Simulation summary

formula  space group  case  experimental value  theory  remark  result
Ba₂CuPtGe₆  Amm2  -  -  HSE06  -  computed band gap 0.00 eV
Sn₃GeSi₁₀  R3m  -  -  HSE06  -  computed band gap 0.56 eV
rutile SnO2  P42/mnm  +1% biaxial strain in the (100) plane  unstrained SnO2 (P42/mnm): volume = 11.91 Å³/atom (diffraction)  r2SCAN  -  volume 12.2 Å³ per atom
CuRuCo₄Ni₄  P2/m  -  -  MACE-MPA-0 (machine-learned potential)  -  volume 11.4 Å³ per atom
K3MgCdBiO6  C2  on the lattice of K3MgCoBiO6  -  r2SCAN  -  lowest optical phonon at the zone centre (negative if imaginary) 98.88 cm⁻¹
Ba2ZrSnO6  I4/m  -  -  PBEsol  without LO-TO splitting  highest zone-center phonon frequency 771 cm⁻¹
K₂RbYI₆  R3  -  -  r²SCAN0  -  computed smallest direct gap 5.716 eV
Ta₂Nb₂Pt  Cm  -  -  BEEF-vdW  -  density of states within about 0.2 eV of the Fermi level 0.843 states/eV per atom